Computed values

Al3MgBa [I-4m2, #119], uniaxially strained by +2% along [100]
functional: LAK
volume: 26 Å³ per atom

PbGe3Si2N8 [R-3m, #166]
functional: r²SCAN
volume: 10 Å³ per atom

ScCuTe2 [I-42d, #122]
functional: PBEsol
volume: 29 Å³ per atom

RuMo [Pmmn, #59]
functional: MACE-MPA-0 (machine-learned potential)
volume: 15 Å³ per atom

WAu4 [R-3m]
functional: EAM (force field)
volume: 17 Å³ per atom

Hf2Nb2Zn [I4/mmm]
functional: PBEsol
volume: 18 Å³ per atom

BiAgSrBa [F-43m, #216]
functional: HISS
volume: 35 Å³ per atom

InGa2AlN2As2 [Pm]
functional: r²SCAN
volume: 17 Å³ per atom

HgBa2P2 [I4/mmm, #139]
functional: BLYP
volume: 38 Å³ per atom

AuCaSb [Amm2, #38]
functional: r2SCAN+SOC
volume: 26 Å³ per atom
measured: AuCaSb (P63/mmc): volume 23.85 Å³/atom (diffraction)

Ca6S5Se [C2/m, #12], under 8 GPa pressure
functional: PET-OMAD-S (machine-learned potential)
volume: 20 Å³ per atom

MgLu3O [Pm-3m]
functional: r²SCAN
volume: 21 Å³ per atom

ZrBaN2 [P4/nmm, #129], under 16 GPa pressure
functional: PBEsol
volume: 16 Å³ per atom

wolframite TaInO4 [P2/c, #13], uniaxially strained by -1% along [010]
functional: PET-MAD-S 1.6 (machine-learned potential)
volume: 12 Å³ per atom
measured: unstrained TaInO4 (P2/c): volume 11.98 Å³/atom (diffraction)

CaSrNCl [R-3m, #166]
functional: PET-OMAD-S+D3(BJ) (machine-learned potential)
volume: 20 Å³ per atom

SOF2 [P1, #1]
functional: rVV10
remark: doubtful
volume: 17 Å³ per atom

Rh3K3TeSe5 [Cm, #8]
functional: HSE06
volume: 24 Å³ per atom

hexagonal Mg3BN3, (0001) biaxial strain, ε = -3%
functional: PBEsol
volume: 12 Å³ per atom
measured: unstrained Mg3BN3 (P63/mmc): volume 12.46 Å³/atom (diffraction)

GaAlNAs [P3m1], at 9 GPa
functional: LDA
volume: 15 Å³ per atom

Cu3Ni3Sn2 [Fmmm], -3% biaxial strain in the (100) plane
functional: HISS+SOC
volume: 13 Å³ per atom

Hg4BeS3Te2 [R3m, #160]
functional: r2SCAN+D3(BJ)
volume: 27 Å³ per atom

Ti3ZrS8 [P1, #1]
functional: GFN1-xTB (tight binding)
volume: 18 Å³ per atom

Pt2MoW [Pmm2, #25]
functional: PET-OMAD-S (machine-learned potential)
volume: 15 Å³ per atom

Ti3TaHf2N6 [R32, #155]
functional: SevenNet-l3i5 (machine-learned potential)
volume: 10 Å³ per atom

CdI2-type SiS2, uniaxially strained by +2.25% along [11-20]
functional: HSE06+D3(BJ)
volume: 17 Å³ per atom
measured: unstrained SiS2 (I-42d): volume 21.34 Å³/atom (diffraction)

Sr4BaN2S2 [C2/m, #12]
functional: PBEsol
volume: 25 Å³ per atom

Pt3TeS5 [Cm, #8], uniaxially strained by -3% along [010]
functional: r2SCAN+D3(BJ)
volume: 20 Å³ per atom

Mg3N2 [R-3c], +0.5% uniaxial strain along [0001]
functional: r²SCAN
volume: 12 Å³ per atom

In2ScGaN4 [Cmmm, #65]
functional: r2SCAN+D3(BJ)-ATM+SOC
volume: 11 Å³ per atom

Li2CdSiSe4 [I-4], -0.8% uniaxial strain along [100]
functional: PET-OMat-S (machine-learned potential)
volume: 25 Å³ per atom

Ba2OsBiO6 [R-3], at 6 GPa
functional: r2SCAN+rVV10
remark: not the ground state
volume: 15 Å³ per atom

MgLa2 [Cmcm], -0.5% biaxial strain in the (001) plane
functional: r²SCAN
volume: 34 Å³ per atom